SbSBr [Pnma] was studied in PET-OMat-S+D3(BJ) (machine-learned potential), where its volume per atom equals 26.1 Å3/atom. When it is measured, the volume is 26.01 Å³/atom (diffraction).

diiron arsenide [P4/nmm, #129] was studied in PBEsol, where its volume per atom equals 12.3 Å3/atom. In the lab, it shows a volume of 13.10 Å³/atom (diffraction).

tetragonal lead(II) titanate was studied in PBE, where its volume per atom equals 14.1 Å3/atom. As measured, PbTiO3 (P4mm) has a volume of 12.66 Å³/atom (90 K, diffraction).

AsP2N5 [Cm] was studied in SevenNet-0 (machine-learned potential), where its volume per atom equals 10.3 Å3/atom.

Nb3Al8 [C2/m, #12] was studied in PBE, where its volume per atom equals 16.2 Å3/atom.

SiSn [Amm2] was studied in PBEsol, where its volume per atom equals 26.8 Å3/atom.

In3GaAs4 [Amm2, #38] was studied in PBE+D3(BJ), where its volume per atom equals 27.1 Å3/atom.

WGeSi [I4mm] was studied in PBEsol, where its volume per atom equals 14.2 Å3/atom.